Computed values

Q: What does HSE06+D3 give for Bi3SbO7 (P-1)?
A: The volume per atom is 14.4 Å³ per atom.
When it is measured, the volume is 14.88 Å³/atom (diffraction).